First-principles data

pyrochlore-type lanthanum zirconium oxide / r²SCAN / cell volume per atom: 14 A^3/atom; vs expt.: volume 14.26 Å³/atom (diffraction)
ordered Cd₀.₂₅Zn₀.₇₅S (space group P3m1), +1.5% biaxial strain in the (10-10) plane / GGA-PBEsol / calculated band gap Eg: 1.2 eV; vs expt.: Cd0.25Zn0.75S (alloy, P63mc): band gap 3.2 eV (film, optical absorption)
cubic SrTiO3 (space group Pm-3m) / GGA-PBE / unit-cell edge length a: 3.938 Å / ρ: 4.989 g cm⁻³ / average nearest-neighbor distance: 2.132 Å; vs expt.: a = 3.905 Å (perovskite, 298 K), density 5.12 g/cm³ (perovskite, from unit-cell volume)
CaSnS₂ (space group R3̄m) / rSCAN / cell volume per atom: 24 A^3/atom
IrMn (space group P4/mmm), +3% uniaxial strain along [110], other dimensions held / GGA-PBEsol (remark: doubtful) / magnetic moment per atom: 0.5 μB per atom
wurtzite InP (space group P63mc) / r²SCAN / cell volume per atom: 26 A^3/atom; vs expt.: InP (F-43m): volume 25.03 Å³/atom (diffraction)
titanium nitride fluoride (space group F4̄3m), on the lattice of HfNF / GGA-PBEsol / average nearest-neighbor distance: 2.217 Å / average Ti-site bond length (8 nearest neighbors): 2.217 Å
L10 AuAg (space group P4/mmm), -3% uniaxial strain along [100] / EAM (force field) (remark: without LO-TO splitting) / highest Γ-point phonon frequency: 155 1/cm
CuZn2ScSe4 (space group I-42m), -1% biaxial strain in the (001) plane / GGA-PBEsol / calculated minimum direct band gap: 1.412 eV
HfMoN2 (space group P-3m1) / GGA-PBE / C44: 218.8 GPa / ν_VRH: 0.227 / polycrystalline longitudinal sound velocity: 6.875 km/s / speed of sound (shear waves, polycrystal): 4.085 km/s / Debye temperature ΘD from the average sound velocity: 604.9 K
In₂B₃N₃Sb₂ (space group Cm), at 5 GPa / GGA-PBEsol / electronic density of states near the Fermi level (within about 0.2 eV): 0.231 states/eV per atom
TiWNS (space group P-6m2) / PET-OMat-S (machine-learned potential) (remark: without LO-TO splitting) / highest Γ-point phonon frequency: 541 1/cm
bct elemental tin (space group I4/mmm) / r2SCAN+SOC / electronic density of states near the Fermi level (within about 0.4 eV): 0.523 states/eV per atom
In3GaAl2P6 (space group P3m1), +1.12% shear strain between [11-20] and [0001] / LDA / CBM effective mass: 0.13 m_0
ideal beta-cristobalite germanium(IV) oxide (space group Fd3̄m) / GGA-PBEsol / ρ: 2.699 g cm⁻³; vs expt.: GeO2 (α, tetragonal, P42/mnm): density 6.239 g/cm³ (293 K)
ScInN2 (space group P3m1), +3.6% biaxial strain in the (0001) plane, other dimensions held / GGA-PBE / lowest Γ-point phonon frequency excluding acoustic modes (imaginary reported as negative): 126.5 1/cm
K₂CoSe₂ (space group Ibam), spins alternating (001) planes / RPBE (remark: doubtful: it includes the strain energy of another functional's geometry) / energy relative to the ferromagnetically initialized state: -73.16 meV per Co atom
diniobium pentoxide (space group P2₁/m) / PBE0+D3(BJ)-ATM / calculated minimum direct band gap: 5.103 eV; vs expt.: Nb2O5 (orthorhombic T-phase, Pbam): band gap 3.42 eV (powder, UV-vis spectroscopy)
Ge₅C₃ (space group P4̄3m), -2% uniaxial strain along [001] / GGA-PBE / calculated band gap Eg: 0.0 eV
TiNbCo₄Al₂ (space group Pmm2) / PET-OMat-S (machine-learned potential) / lowest Γ-point phonon frequency excluding acoustic modes (imaginary reported as negative): 131.1 1/cm
NbCrN2 (space group P4/mmm), -1.5% uniaxial strain along [100] / GGA-PBEsol / magnetic moment per atom: 0.6 μB per atom
gallium monosulfide, sheet, on the lattice of GaSe / r2SCAN+D3(BJ) / ionization energy: 6.3 eV
Na₂Sr₂CS (space group P6̄), +3% uniaxial strain along [0001], other dimensions held / GGA-PBEsol / elastic strain energy: 4.346 meV/atom / applied uniaxial stress (σ > 0 for tension): 2.123 GPa
CsTlNb₂O₇ (space group P4/mmm) / MACE-MPA-0 (machine-learned potential) / cell volume per atom: 17 A^3/atom
omeiite (OsAs₂) (space group Pnnm) / GGA-PBEsol / cell volume per atom: 17 A^3/atom; vs expt.: volume 16.66 Å³/atom (298 K, diffraction)
InNa₃Se₂ (space group Pmmm) / WC / formation energy: -0.6 eV per atom
tetragonal barium metatitanate, +0.75% biaxial strain in the (001) plane / PET-OMAD-S (machine-learned potential) / elastic strain energy: 1.230 meV/atom / mean in-plane stress σ∥ (positive = tensile): 2.044 GPa
Sr₂RuO₂S₂ (space group Imm2), +1% biaxial strain in the (001) plane / r²SCAN / calculated band gap Eg: 0.0 eV
Li₂ZrTeO₆ (space group R3), +0.8% biaxial strain in the (0001) plane / LDA+SOC / harmonic mean of the directional hole effective masses: 2.155 m_0 / elastic strain energy: 0.904 meV/atom / mean in-plane stress σ∥ (positive = tensile): 1.765 GPa
NaTlZn₂F₆ (space group Pmm2) / GGA-PBE (remark: without LO-TO splitting) / highest Γ-point phonon frequency: 468 1/cm
ordered SnS₀.₅Se₀.₅, sheet / HSE03 / calculated minimum direct band gap: 1.595 eV
YMn₂Al₃ (space group P6/mmm) / GGA-PBEsol / formation energy: -0.3 eV per atom